| Compound | Space group | System | Method | Result | experiment |
|---|---|---|---|---|---|
| BiIrO4 | P2_1/c, monoclinic | - | DFT (r2SCAN) | ΔEf -1.01 eV/atom | - |
| Sr3MoO6 | R-3, rhombohedral | - | r2SCAN with the gap of HSE06, with independent particles | largest principal refractive index at 532 nm 2.12 | - |
| AgBS2 | I-42d, tetragonal | - | TASK | calculated TASK lowest direct band gap minus fundamental band gap 0.16 eV | - |
| Ag2HgSiTe4 | I-4, tetragonal | - | r2SCAN+rVV10 with independent particles and HSE06's gap, where absorption reaches 1 per μm | photon energy at which the absorption coefficient reaches 1 μm⁻¹ 1.20 eV | - |
| Cu2ZnSiS4 (copper zinc silicon sulfide) | Pmn2_1, orthorhombic | - | DD-r2SCANH with spin-orbit coupling | calculated band-gap energy 2.87 eV | band gap 3.25 eV (orthorhombic, wurtzite-derived) |
| SrAl2S4 (strontium thioaluminate) | R-3m, rhombohedral | (0001) surface plane | r2SCAN+rVV10 | surface energy 0.12 J/m2 | - |
| Cd(OH)Cl (cadmium hydroxychloride) | P6_3mc, hexagonal | - | HSE06+D3 | ΔEf -1.23 eV/atom | formation enthalpy -498 kJ/mol (powder, 298 K, observed value from the National Bureau of Standards thermochemical tables) |
| HgGaAlSe4 | I-4, tetragonal | - | HSE06+D3 | cell volume per atom 24.6 Å³ per atom | - |
| Hf3B4 | Immm, orthorhombic | - | DFT (r2SCAN) | Ep,mid/Ep,max of the three principal plasma energies 0.67; α_sol (flat surface) 50 %; daylight transmittance at a film thickness of 10 nm 34 %; −ε1/ε2 at 633 nm 0.00; 633 nm reflectivity 43 %; difference in %R between polarizations (λ = 633 nm) 8 points | - |
| LiCaSb | Pnma | - | DD-RSH-CAM with spin-orbit coupling | calculated band-gap energy 1.17 eV | - |
| T2-MgAl2C2 | P-3m1 | temperature: 300 | Boltzmann equation in the hybrid HSE06 | HSE06-BTE ⟨κl⟩ at 300 K 20.13 W/(m K); smallest principal value of the HSE06 BTE lattice thermal conductivity tensor at 300 K 15.04 W/(m K); anisotropy factor κ_lat(max)/κ_lat(min) at T = 300 K from the BTE with the HSE06 hybrid functional 1.51; HSE06-BTE average phonon linewidth normalized by frequency at 300 K 1.42 %; ratio of coherences' conductivity κC to total lattice thermal conductivity at 300 K (Boltzmann equation, HSE06) 1.98 % | - |
| Na2Au | I4/mcm, tetragonal | - | r2SCAN, harmonic | maximum phonon wavenumber at the r2SCAN level 190 cm⁻¹; lowest cell-doubling phonon frequency (r2SCAN, negative if imaginary) 23 cm⁻¹; ratio of the frequencies just above and just below the lowest phonon gap in r2SCAN (1 for a gapless spectrum) 1; RMS displacement of Au along one axis at 0 K (r2SCAN) 0.03981 Å; r2SCAN Au-projected mean phonon frequency ⟨ω⟩ 66 cm⁻¹; r²SCAN average force constant of gold 62 N/m | - |
| YRhGa | Pnma | - | DFT (r2SCAN) | calculated density 7.69 g/cc; energy relative to competing phases -44 meV atom⁻¹; E_coh per atom 5.08 eV/atom; N(EF) 0.57 per eV per atom | - |
| Ca3PtZn2 | Pnma | - | DFT (r2SCAN) | line resistivity at 8 nm linewidth and 300 K (square cross-section, r2SCAN) 41.5 μΩ·cm | - |
| FeB2 | Pnma | - | r2SCAN, of the electrons alone, at long wavelengths | refractive index 5.511; double refraction 0.652 | - |
| Hf2ZrO | Cc, monoclinic | gap: HSE06 | r2SCAN, with independent particles | thickness needed to block 193 nm light to OD 3 59 nm; index of refraction of the film at 193 nm 1.68; Im(ñ) of the film at 193 nm 1.83 | - |